DFT results

Formula  Space group  Case  Method  Remark  Result  expt.
ordered MoS₁.₅Se₀.₅  P2₁/m, monoclinic  -  optB88-vdW  doubtful  electron effective mass m* 0.79 m0  -
GeO₆Si₂  C2, monoclinic  -  MACE-MPA-0 (machine-learned potential)  -  V/N 13.6 Å³/atom  -
O₆Pb₂RuSn  P4/mmm, tetragonal  -  GGA-PBE  -  density 9.069 g/cm³; mean nearest-neighbour distance 2.179 Å; cell parameter a 4.025 Å; c-axis length 8.254 Å; mean bond length between the Ru site and its 6 nearest neighbours 2.015 Å  -
ordered Zr₀.₂₅Hf₀.₇₅N  Cmmm, orthorhombic  -  PET-OMat-S (machine-learned potential)  -  bulk modulus B0 250 GPa  -
8H-SiC  P63mc  +0.8% uniaxial strain along [1-100]  PET-MAD-S 1.6+D3(BJ) (machine-learned potential)  -  V/N 10.3 Å³/atom  unstrained SiC (8-layer polytype, P63mc): volume 10.34 Å³/atom (diffraction)
N₃NbTiZr  Imm2, orthorhombic  +0.8% (001) biaxial strain  MACE-MPA-0 (machine-learned potential)  -  strain energy Es 1.677 meV atom⁻¹; ⟨σ∥⟩ (tension positive) 3.038 GPa  -
GaTe  -  2D sheet  PBE+D3(BJ)  -  EA 3.79 eV  -
GaSe  P6₃/mmc, hexagonal  -  PBE+D3(BJ)  -  density of states at the Fermi level 0.363 states/eV per atom; mean Fermi velocity ⟨vF⟩ 7.195 10⁵ m/s; structural energy difference relative to the P-6m2 form 254.4 meV atom⁻¹  -
CuGd₃Si₂  Pnma, orthorhombic  -  PBE+U  -  cell parameter a 11.55 Å; length of lattice vector b 4.176 Å; c-axis length 11.46 Å  -
GaLiO₂  Fd-3m, cubic  -  GGA-PBEsol  -  formation energy per atom -2.05 eV per atom  -
ZnSnS2  P-6m2  at 0.5 GPa  rev-vdW-DF2  -  volumetric change -2.704 %  -
YScInN3  C2/m  -  GGA-PBEsol  -  V/N 12.7 Å³/atom  -
ordered W₀.₅Mo₀.₅Se₂  P-6m2, hexagonal  -  rev-vdW-DF2  -  V/N 20.6 Å³/atom  -
hexagonal B₂V  -  +1.6% uniaxial deformation along [1-100], cell otherwise fixed  GGA-PBE  -  average DOS within approximately ±0.2 eV of the Fermi level 0.417 states/eV per atom; mean Fermi velocity ⟨vF⟩ 4.772 10⁵ m/s; strain energy Es 4.040 meV atom⁻¹; uniaxial stress σ (positive in tension) 10.29 GPa  -
CrMo₃N₄  P2/m, monoclinic  +2% (001) biaxial strain  GGA-PBEsol  doubtful  V/N 9.6 Å³/atom  -
tetragonal O₂Zr  -  +3% (001) biaxial strain  MACE-MPA-0 (machine-learned potential)  -  strain energy Es 31.95 meV atom⁻¹; ⟨σ∥⟩ (tension positive) 14.03 GPa  -
GeTi2O6  C222  -  GGA-PBE  doubtful  electron effective mass m* 1.58 m0  -
ordered InP₀.₂₅As₀.₇₅  R3m, rhombohedral  -  GGA-PBEsol  -  V/N 27.5 Å³/atom  -
AsCdMg₂P  P3m1, trigonal  -  PET-OMAD-S (machine-learned potential)  -  formation energy per atom -0.44 eV per atom  -
KLuS₂  R-3m, rhombohedral  at 1 GPa  MACE-MPA-0 (machine-learned potential)  without LO-TO splitting  maximum zone-center phonon frequency (no LO-TO splitting) 277 cm⁻¹  KLuS2 (R-3m) at ambient pressure: highest zone-centre phonon 287 cm⁻¹ (single crystal, 300 K, Raman)
Mg2Ir5NiB2  P4/mbm  -  GGA-PBE  -  formation energy per atom -0.37 eV per atom  -
InN₄Sc₂Y  P4mm, tetragonal  -2.25% (001) biaxial strain  GW (G0W0 from PBE)  -  theoretical energy gap 1.23 eV  -
NiSn₂Zn  P-3m1, trigonal  -  GGA-PBEsol  -  V/N 18.7 Å³/atom  -
S₂Sn  -  2D sheet, +1.5% in-plane biaxial strain  DFT-LDA  -  electron effective mass m* 0.36 m0  -
AuMn₂  I4/mmm, tetragonal  -  SevenNet-0 (machine-learned potential)  not the ground state; doubtful: it relaxed to a cell whose proportions differ from the given one's by over 8%  V/N 16.5 Å³/atom  volume 15.76 Å³/atom (diffraction)
FeNa₃O₄  Pmn2₁, orthorhombic  -  LDA+U  -  magnetic moment per atom 0.38 μ_B/atom  -
ThZn₂  P6/mmm, hexagonal  -  r2SCAN+rVV10  -  average DOS within approximately ±0.2 eV of the Fermi level 0.982 states/eV per atom; mean Fermi velocity ⟨vF⟩ 3.592 10⁵ m/s  -
ordered Zr₀.₅Ti₀.₅N  P4/mmm, tetragonal  -  revTPSS  doubtful: it includes the strain energy of another functional's geometry  formation energy per atom -1.77 eV per atom  -
kesterite Cu₂Se₄SnZn  I-4, tetragonal  under uniaxial strain of +1% in the [110] direction  GGA-PBEsol  -  c-axis length 11.26 Å; density 5.710 g/cm³; mean nearest-neighbour distance 2.423 Å; distance from tin to the closest atom in its first coordination shell 2.591 Å; maximum distance from Sn to its first-shell neighbors 2.596 Å; average lateral strain -0.320 %  unstrained Cu2Se4SnZn (I-4): a = 5.68, c = 11.36 Å; unstrained Cu2Se4SnZn (tetragonal, I-4): density 5.689 g/cm³
AlB2-type TiB2  P6/mmm  -  GGA-PBEsol  -  bulk modulus B0 265 GPa  bulk modulus 252 GPa (hexagonal, from single-crystal elastic constants)
Cr₂Te₄V  C2/m, monoclinic  -  GGA-PBEsol  -  average DOS within approximately ±0.2 eV of the Fermi level 0.602 states/eV per atom; spin polarisation of the electronic states near the Fermi level 28.85 %; maximum spin magnetic moment on a single atom 2.933 μ_B  -
Al₂Bi₂Cd  Cmmm, orthorhombic  -  vdW-DF2  doubtful: it includes the strain energy of another functional's geometry  formation energy per atom 0.25 eV per atom  -